Calculated properties

rhombohedral ScAlO₃ (scandium aluminum oxide) [#155], uniaxial strain ∥ [0001]: +2.4%, transverse dimensions constant
functional: DFT (LDA)
calculated energy band gap: 4.2 eV

monoclinic TiFeTe₄ (titanium iron telluride) [#10], (100) plane strained biaxially by -2%
functional: rVV10
length of lattice vector a: 6.558 Å
length of lattice vector b: 3.767 Å
unit-cell edge length c: 6.323 Å
density ρ: 6.529 g/cm3
average nearest-neighbor distance: 2.675 Å
minimum distance from Fe to its nearest neighbors: 2.638 Å

zinc blende CuI
functional: SevenNet-0+D3(BJ) (machine-learned potential)
mean atomic volume: 26 Å³/atom
experiment: volume 27.74 Å³/atom (diffraction)

orthorhombic MgSiN2 [Pna21], +6.75% shear strain between [010] and [001]
functional: DFT (LDA)
calculated minimum direct band gap: 4.586 eV
experiment: MgSiN2 (Pna21): smallest direct gap 6.35 eV (film, optical transmittance)

Ni3Fe [R-3m], +3% biaxial strain in the (0001) plane
functional: LAK
magnetic moment per atom: 1.3 μB per atom
experiment: unstrained Ni3Fe (Pm-3m): saturation moment per atom 1.183 μB (magnetic induction)

chalcopyrite AlCuTe₂
functional: DFT (LDA)
mean atomic volume: 26 Å³/atom

Zr2TiSiO8 [I-4m2]
functional: MACE-MPA-0 (machine-learned potential)
Voigt–Reuss–Hill shear modulus: 71.30 GPa
Young's modulus E in the Hill approximation: 190.6 GPa
single-crystal elastic constant C11: 332.6 GPa
single-crystal elastic constant C12: 71.87 GPa
single-crystal elastic constant C13: 137.6 GPa
single-crystal elastic constant C33: 424.1 GPa

rhombohedral S₃SeZn₄ [#166], 1.5 GPa
functional: DFT-PBE
density of states N(E) averaged over approximately E_F ± 0.2 eV: 0.149 states/eV per atom

ZnCdGe2O6 [R3]
functional: MACE-MPA-0 (machine-learned potential)
remark: without LO-TO splitting
highest phonon wavenumber at q = 0 (without LO–TO splitting): 648 cm-1

V4CN3 [Pm-3m], at 7.5 GPa
functional: DFT-PBEsol
length of lattice vector a: 4.054 Å
density ρ: 6.424 g/cm3
average nearest-neighbor distance: 2.027 Å

In3GaAlSb5 [Cm], +1% uniaxial strain along [100]
functional: DFT-PBE
d_max from Ga to its first coordination shell: 2.735 Å
average lateral strain: -0.218 %

PtSSe [P63mc]
functional: PBE+D3(BJ)
mean atomic volume: 19 Å³/atom

tetragonal La₃N₃O₄Ti₂ [#119], 8 GPa
functional: DFT-PBEsol
length of lattice vector a: 3.854 Å
unit-cell edge length c: 20.25 Å
density ρ: 6.827 g/cm3
average nearest-neighbor distance: 2.104 Å

orthorhombic Pd₅NiGe₃ (palladium nickel germanide) [#38]
functional: SevenNet-l3i5 (machine-learned potential)
remark: without LO-TO splitting
highest phonon wavenumber at q = 0 (without LO–TO splitting): 241 cm-1

Li2BaSrCl6 [P4/mmm]
functional: PET-MAD-S 1.6 (machine-learned potential)
single-crystal elastic constant C44: 21.31 GPa

orthorhombic GeO₄Sn [#65], -1.5% axial strain in the [001] direction
functional: DFT-PBEsol
length of lattice vector a: 6.498 Å
length of lattice vector b: 6.587 Å
unit-cell edge length c: 3.008 Å
density ρ: 6.587 g/cm3
average nearest-neighbor distance: 1.930 Å
minimum distance from Sn to its nearest neighbors: 2.020 Å

trigonal BGe₂V [#156]
functional: PET-OMat-S (machine-learned potential)
lowest optical phonon frequency at Γ (imaginary shown as negative): 129.0 cm-1

rhombohedral GaAlO₃ (gallium aluminum oxide) [#148], +2.4% axial strain in the [0001] direction
functional: DFT-PBE
ΔE vs. the undeformed cell: 5.282 meV/atom
uniaxial stress (+ tensile, − compressive): 7.863 GPa

tetragonal YTiAl₂O₆ (yttrium titanium aluminum oxide) [#121]
functional: DFT-PBE
largest atomic spin magnetic moment: 0.870 Bohr magnetons

LiTl2InF6 [Fm-3m]
functional: PBE0@PBE
calculated energy band gap: 6.0 eV

hexagonal TiCo₆Ge₆ (titanium cobalt germanide) [#191], (112̄0) plane strained biaxially by -3.6%
functional: DFT-PBEsol
remark: doubtful
ΔE vs. the undeformed cell: 48.70 meV/atom

orthorhombic K₂BiNbO₆ (potassium bismuth niobium oxide) [#25]
functional: MACE-MPA-0 (machine-learned potential)
mean atomic volume: 15 Å³/atom

trigonal CaAgCrF₆ (calcium silver chromium fluoride) [#163]
functional: PBE+U
formation energy per atom: -3.0 eV/atom

cubic FHMg [#216]
functional: DFT (LDA)
calculated minimum direct band gap: 4.095 eV